Within PBEsol+D3(BJ), Ga3AlSb4 in P-43m is found to have an average volume per atom of 28.2 Å3/atom.
ZrOTe in P4/nmm was studied in GGA-PBEsol, where its average volume per atom equals 19.4 Å3/atom.
Ag4Al2ScTi in P4/mmm was studied in DFT-LDA, where its average volume per atom equals 16.2 Å3/atom.
Ge2O5Zn3 in Cm was studied in r2SCAN0, where its average volume per atom equals 13.5 Å3/atom.
GeSi5 in Imm2 (+1% uniaxial strain along [001]) was studied in GFN1-xTB (tight binding), where its average volume per atom equals 22.5 Å3/atom.
Mg5O2Te3 in I-4m2 was studied in r2SCAN+D4, where its average volume per atom equals 22.3 Å3/atom.
Within r²SCAN, Al3Rh in P4/nmm is found to have an average volume per atom of 14.9 Å3/atom.
Within GGA-PBEsol, Cu2GaScTe4 in I-4 is found to have an average volume per atom of 28.1 Å3/atom.
Within OFR2, LiLuNiSn in F-43m is found to have an average volume per atom of 16.3 Å3/atom.
La2LiO2S4Ta in P1 was studied in BLYP, where its average volume per atom equals 21.7 Å3/atom.
Within rev-vdW-DF2, montroydite (mercury monoxide) (remark: doubtful: two programs disagree under rev-vdW-DF2) is found to have an average volume per atom of 16.7 Å3/atom. In the lab, it shows a volume of 16.07 Å³/atom (diffraction).
N3WY in Pm (+2.4% biaxial strain in the (001) plane) was studied in r²SCAN, where its average volume per atom equals 15.7 Å3/atom.
AlCl6Sc in C2 was studied in r2SCAN+D3(BJ), where its average volume per atom equals 24.1 Å3/atom.
Within r²SCAN, HfCoNiSi3 in R3m is found to have an average volume per atom of 14.4 Å3/atom.
ordered Zn0.5Cd0.5I2 in P2221 was studied in optB88-vdW, where its average volume per atom equals 39.1 Å3/atom.
scrutinyite (plumbic oxide) (+1% uniaxial strain along [100]) was studied in HSE12+SOC, where its average volume per atom equals 13.3 Å3/atom. Experimentally, unstrained PbO2 (Pbcn) has a volume of 13.49 Å³/atom (diffraction).
β-TaNO in P21/c was studied in r2SCAN+D3(BJ)-ATM+SOC, where its average volume per atom equals 10.6 Å3/atom. Experiment gives it a volume of 10.66 Å³/atom (diffraction).
Fe2Ni2Tl in R-3m was studied in HSE, where its average volume per atom equals 14.0 Å3/atom.
Within r2SCAN+SOC, Ti3IrAgIn3 in P-6 is found to have an average volume per atom of 18.5 Å3/atom.
Within r²SCAN, ordered W0.5Mo0.5O2 in Cmmm (-1.5% uniaxial strain along [001]) is found to have an average volume per atom of 10.9 Å3/atom.
Cu2GeHgSSe3 in Cm (at 2 GPa) was studied in HSE, where its average volume per atom equals 21.9 Å3/atom.
Ni2InSb in P-6m2 was studied in BLYP, where its average volume per atom equals 18.8 Å3/atom.
Cl5Cs2GeI in I4mm (+0.75% biaxial strain in the (110) plane) was studied in PET-OMAD-S (machine-learned potential), where its average volume per atom equals 32.0 Å3/atom.
Within r2SCAN+D4, 10H-SiC in P3m1 (at 12 GPa) is found to have an average volume per atom of 9.8 Å3/atom. Experimentally, SiC (P3m1) at ambient pressure has a volume of 10.34 Å³/atom (diffraction).